{"compound": "cobalt phosphoselenide", "space_group": "Pbca", "method": "DFT (r2SCAN)", "ρ [g/cm^3]": 6.36, "energy above the convex hull of competing phases [meV per atom]": -48, "cohesive energy per atom [eV per atom]": 4.02, "measured": "density 6.39 g/cm³ (pararammelsbergite type, 298 K, X-ray density)"}
{"compound": "Sb2TeBr", "space_group": "R-3m", "method": "the RPA on formation and cohesion (on r2SCAN's orbitals)", "RPA atomization energy per atom [eV per atom]": 2.46, "RPA formation energy [eV per atom]": -0.24}
{"compound": "Mg6VO8", "space_group": "Fm-3m", "method": "r2SCAN+U", "ρ [g/cm^3]": 3.64, "energy above the convex hull of competing phases [meV per atom]": 25}
{"compound": "HfNb5C6", "space_group": "C2/m", "method": "DFT (r2SCAN)", "formation energy per atom [eV per atom]": -0.72}
{"compound": "Na6Be8O11", "space_group": "P-1", "method": "diffusion Monte Carlo on cohesion (with LDA's fixed nodes, against r2SCAN)", "cohesive energy correction ΔE_coh from diffusion quantum Monte Carlo [eV per atom]": -0.11}
{"compound": "PbTi(BO3)2", "space_group": "R-3", "method": "r2SCAN+rVV10", "bulk modulus [GPa]": 128}
{"compound": "spinel magnesium thioaluminate", "system": "(310) facet", "method": "DFT (r2SCAN)", "surface energy per unit area [J/m²]": 0.60}
{"compound": "D8m pentamolybdenum trisilicide", "method": "DFT (r2SCAN)", "bulk modulus [GPa]": 256, "measured": "bulk modulus 242 GPa (single crystal, average of single-crystal elastic constants)"}